## Ga5Al2SbAs6 in R3m, no. 160
MACE-MPA-0 (machine-learned potential) results
atomic volume: 24.5 Å3/atom

## AgCuAl2 in P-6m2
GGA-PBE results
atomic volume: 15.5 Å3/atom

## 4H diamond (C)
GGA-PBEsol results
atomic volume: 5.7 Å3/atom
experiment: C (Fd-3m): volume = 5.67 Å³/atom (303 K, diffraction)

## Ge3C in C2/m
GGA-PBE results
atomic volume: 17.4 Å3/atom

## ZrMoO6 in Pmm2, no. 25
GGA-PBEsol results
atomic volume: 15.5 Å3/atom

## Ti2WMoSi4 in Pmm2, no. 25, +1.5% (001) biaxial strain
MACE-MPA-0 (machine-learned potential) results
remark: doubtful: it relaxed to a cell whose proportions differ from the given one's by over 8%
atomic volume: 14.5 Å3/atom

## 6R-TaSe2 in R3m, started as R3m (form 2)
PBE+D3(BJ) results
atomic volume: 20.9 Å3/atom
experiment: TaSe2 (P63/mmc): volume = 21.75 Å³/atom (diffraction)

## NbC in P63/mmc, no. 194
GGA-PBEsol results
atomic volume: 11.6 Å3/atom
experiment: NbC (Fm-3m): volume = 11.16 Å³/atom (diffraction)

## wurtzite CdTe in P63mc
r²SCAN+D3(BJ) results
atomic volume: 34.6 Å3/atom
experiment: CdTe (F-43m): volume = 34.01 Å³/atom (diffraction)

## MgCd2HgS4 in Cm
r²SCAN results
atomic volume: 24.9 Å3/atom

## Co4GeSi3 in R3, no. 146, -0.5% (0001) biaxial strain
r²SCAN results
atomic volume: 10.8 Å3/atom

## Hf2CoPtSi4 in Pm
MACE-MPA-0 (machine-learned potential) results
remark: doubtful: it relaxed to a cell whose proportions differ from the given one's by over 8%
atomic volume: 15.6 Å3/atom

## InGa2BP4 in P3m1, no. 156
r²SCAN results
atomic volume: 19.4 Å3/atom

## IrNiRuSi6 in Imm2, no. 44
revPBE results
atomic volume: 15.0 Å3/atom

## PbGe2C in P3m1, no. 156
rev-vdW-DF2 results
atomic volume: 19.6 Å3/atom

## Ga3AlN2As2 in Cmm2, no. 35, +2% (001) biaxial strain
PBE+D3 results
atomic volume: 16.9 Å3/atom

## RuPdZnPb in P4mm, no. 99, +0.8% (001) biaxial strain
PET-MAD-S 1.6 (machine-learned potential) results
atomic volume: 16.5 Å3/atom

## TiPb2TaO6 in Fm-3m, no. 225
GGA-PBEsol results
atomic volume: 12.7 Å3/atom

## ZnTaN2 in P-6m2, no. 187
PET-OMat-S (machine-learned potential) results
atomic volume: 10.7 Å3/atom

## WMo3 in C2/m, no. 12, -1% (010) biaxial strain
r²SCAN results
atomic volume: 15.6 Å3/atom

## Hf3PtSi4 in Pm, no. 6
GGA-PBEsol results
atomic volume: 16.4 Å3/atom

## FeIrNi in Imm2, no. 44
GGA-PBEsol results
remark: not the ground state; doubtful
atomic volume: 11.5 Å3/atom

## TlV2CrF11 in C2/m
PBE+U results
atomic volume: 14.0 Å3/atom

## In2PAs in P-4m2, no. 115
r²SCAN results
atomic volume: 27.1 Å3/atom

## Ti3Co3Ge2Si in P-6, no. 174, -1% (0001) biaxial strain
GGA-PBEsol results
atomic volume: 12.9 Å3/atom

## SnSiO4 in P-6m2
LDA results
atomic volume: 21.9 Å3/atom

## BaSc2ZrO6 in R32
GGA-PBE results
atomic volume: 13.6 Å3/atom

## NiS in Fm-3m, no. 225, -1% (001) biaxial strain
GGA-PBEsol results
atomic volume: 12.4 Å3/atom
experiment: unstrained NiS (R3m): volume = 13.96 Å³/atom (diffraction)

## Te3O5Se4 in Amm2, no. 38
rev-vdW-DF2 results
atomic volume: 23.3 Å3/atom

## Ta2WMo3 in Amm2, no. 38
SevenNet-l3i5 (machine-learned potential) results
atomic volume: 16.7 Å3/atom

## MgZrO3 in I4/mcm, no. 140
GGA-PBE results
atomic volume: 12.7 Å3/atom

## TiTa3O8 in P2/m
GGA-PBEsol results
atomic volume: 11.4 Å3/atom